First-principles data

crystal; space group; case; functional; remark; result; measured
Sr3PdSn3Bi2; P-62m; (10-10) surface, 7.1 Å film; BEEF-vdW; doubtful; work function 2.98 eV; -
CdSe; No. 160; -; HSE; -; "calculated widest gap near the Fermi level 1.554 eV; calculated gap between filled and empty levels 1.554 eV"; CdSe (hexagonal, P63mc): band gap = 1.74 eV
SrGeN2; P21/c; (001) surface, 5.2 Å film; DFT-LDA; -; ionization energy 3.60 eV; -
Y5Ag2In; No. 140; Hg_{In} defect, 1 in 4; SOGGA; doubtful: it includes the strain energy of another functional's geometry; substitution energy 0.08 eV; -
Ba3Ru2NiO9; P-3m1; neutral Ni-on-Ru antisite, 30-atom cell; r²SCAN-L; not the ground state; "net spin moment of the cell 12 μB; largest spin moment on one atom 1.754 μB"; -
Li2HfTeO6; No. 146; N_{O} defect (4-fold site), 1 in 24; r²SCAN; -; "net spin moment of the cell 1 μB; largest spin moment on one atom 0.703 μB"; -
V3NiO8; No. 5; -; GGA-PBEsol; -; "lattice constant a 8.166 Å; lattice constant b 8.212 Å; lattice constant c 7.602 Å"; -
MnZnF4; No. 30; Zn_{Mn}⁰ defect, 24-atom cell; PBEsol+DMFT; not the ground state; "largest lasting moment of a d shell in the paramagnet 4.923 μB; largest instantaneous moment of a d shell 4.931 μB"; -
Ti3NbAl6Pt6; No. 25; -; r²SCAN; -; formation energy -0.76 eV/atom; -
SrAg2GeS4; I222; Na substituting for Ag, 1 in 8; SG4; -; substitution energy -1.50 eV; -
Ca2LaCu; No. 99; -; vdW-DF3-opt1; -; calculated band gap 0.00 eV; -
PbSnS2; -; (10-10)-oriented film, about 8 Å thick ({211} on the underlying cubic axes), with Sr for the outermost Pb; N12-SX; -; ionization energy 3.51 eV; -
palmierite-type Sr3V2O8; -; H_{O} defect (2-fold site), 1 in 16; HSE; doubtful: the cell's symmetry or starting geometry may have kept it from a lower structure; "calculated widest gap near the Fermi level 3.075 eV; calculated gap between filled and empty levels 1.107 eV"; undoped Sr3V2O8 (R-3m): band gap = 3.45 eV (powder, 295 K, UV-visible diffuse reflectance)
Ta5Rh; No. 65; -; MS-PBEl; doubtful: it includes the strain energy of another functional's geometry; formation energy -0.21 eV/atom; -
Au8Sn; I4/mmm; -; WC; -; density of states within about 0.2 eV of the Fermi level 0.318 states/eV per atom; -
ε-In2S3; -; (11-20) facet, 9.9 Å film; HSE; -; "mean distance to the nearest neighbour 2.513 Å; distance between the film's outermost nuclei 9.503 Å; shortest distance between two atoms 2.441 Å"; -
K2YScTe4; No. 10; Br_{Te} defect (next to 3 K, 1 Sc and 2 Y), 1 in 16; r²SCAN; -; "lattice constant a 7.612 Å; lattice constant b 4.375 Å; lattice constant c 8.524 Å; mean distance from the doped site to its 6 nearest neighbours 3.304 Å; change in volume per atom -0.969 %"; -
CaMgAu5; No. 119; -; DFT-LDA; -; density of states within about 0.4 eV of the Fermi level 0.339 states/eV per atom; -
TaNbS4; P2/m; -; r²SCAN+D3(BJ); -; "density of states within about 0.4 eV of the Fermi level 0.488 states/eV per atom; energy of mixing from TaS2 and NbS2 in the R-3m structure -3.321 meV/atom"; -
Hf5Fe4Pd; No. 123; (101) facet, 9.1 Å film; SevenNet-l3i5 (machine-learned potential); -; surface energy 1.92 J/m2; -
Mg2BiO4; No. 141; -; optPBE-vdW; -; density of states within about 0.4 eV of the Fermi level 0.284 states/eV per atom; -
B2 PdAl; No. 221; Na_{Pd} defect, 1 in 16; r²SCAN+SOC; -; substitution energy 2.79 eV; -
Mg4ScSe5; No. 139; (110) facet, 10.8 Å film; r²SCAN; -; "mean distance to the nearest neighbour 2.667 Å; distance between the film's outermost nuclei 8.477 Å; shortest distance between two atoms 2.555 Å"; -
Mn2Rh3Ge; -; (010)-oriented film, about 13 Å thick (on the ordered crystal's own axes); GGA-PBEsol; -; work function 4.72 eV; -